plutonium hexaboride [#123] by HISS -> atomic volume 9.9 Å³/atom; vs experiment: PuB6 (Pm-3m): volume = 10.14 Å³/atom (diffraction)
RhCrV₂Ta₂ [#10] by DFT-PBEsol -> atomic volume 14.4 Å³/atom
ScBi3Ru2O9 [C2/m], at 15 GPa by SevenNet-0 (machine-learned potential) -> atomic volume 12.2 Å³/atom
Mg₂PbSe₂Te [#156] by DFT-PBEsol -> atomic volume 24.6 Å³/atom